When NdFeSi in P4/nmm (-1.5% biaxial strain in the (001) plane) is calculated with DFT-PBE, the net magnetic moment μ is 1.10 μ_B/atom. Experiment gives unstrained NdFeSi (PbFCl type, P4/nmm) a saturation moment per atom of 0.467 μB.
When TaSi3C4 in P3m1 (+1.6% uniaxial strain along [11-20], other dimensions held) is calculated with DFT-PBEsol, the mean nearest-neighbour (NN) spacing is 1.933 Å, the shortest Si–neighbor distance in the first coordination shell is 1.898 Å and the maximum distance from Si to its first-shell neighbors is 1.928 Å.
When delta′-niobium mononitride is calculated with DFT-PBEsol, the length of lattice vector a is 2.958 Å, the length of lattice vector c is 5.504 Å, the mass per unit volume is 8.516 g/cm^3, the mean nearest-neighbour (NN) spacing is 2.193 Å, the shortest Nb–neighbor distance in the first coordination shell is 2.193 Å and the maximum distance from Nb to its first-shell neighbors is 2.193 Å. Measurements on it find a = 2.967, c = 5.547 Å (δ', anti-NiAs type). Measurements on NbN (cubic, Fm-3m) find a density of 8.47 g/cm³ (298 K).
When cubic perovskite PbSnO3 in Pm-3m is calculated with PBEsol0, the calculated Eg (direct) is 4.447 eV. In the lab, PbSnO3 (Fd-3m) shows a band gap of 2.8 eV (powder, UV-vis diffuse reflectance).
When a sheet of C (+2% uniaxial strain in its plane, at right angles to a shortest lattice vector) is calculated with DFT-PBEsol, the mean nearest-neighbour (NN) spacing is 1.427 Å, the geometric thickness (center to center of the outermost atoms) is 0.000 Å, the shortest C–neighbor distance in the first coordination shell is 1.427 Å, the maximum distance from C to its first-shell neighbors is 1.445 Å and the in-plane transverse strain is -0.345 %.
When NiW2 in Fm-3m is calculated with DFT-PBEsol, the average DOS within approximately ±0.2 eV of the Fermi level is 1.210 states/eV per atom and the average band velocity magnitude at EF is 3.925 10⁵ m/s.
We ran PBE+D3 on romarchite (stannous oxide) and found that its V/N is 18.4 Å^3/atom. As measured, SnO (P4/nmm) has a volume of 17.46 Å³/atom (diffraction).
We ran rVV10 on GaInNAs in R3m (at 3 GPa) and found that its calculated band gap is 0.00 eV.
When CdS (cadmium(II) sulfide) in P6_3mc (+1.5% biaxial strain in the (10-10) plane, other dimensions held) is calculated with DFT-PBEsol, the mean nearest-neighbour (NN) spacing is 2.548 Å, the shortest Cd–neighbor distance in the first coordination shell is 2.548 Å and the maximum distance from Cd to its first-shell neighbors is 2.554 Å.
When Nb2O5 (niobia) in Cmmm (-0.8% uniaxial strain along [100]) is calculated with DFT-PBE, the V/N is 14.1 Å^3/atom. When unstrained Nb2O5 (C2/c) is measured, the volume is 11.91 Å³/atom (diffraction).
We ran PW91 on CoAg2Al in P3m1 (remark: doubtful) and found that its maximum local spin moment is 1.118 μB.
When a two-dimensional structure of Pb2SSe (-1% uniaxial strain in its plane, at right angles to a shortest lattice vector) is calculated with HSE06@PBE, the calculated Eg (direct) is 1.823 eV.